First-principles data

C7H6ClNO2 (P-1), at 1.5 GPa
functional: rVV10
cell volume per atom: 9.4 Å3/atom
experiment: C7H6ClNO2 (P-1) at ambient pressure: volume = 10.99 Å³/atom (293 K, diffraction)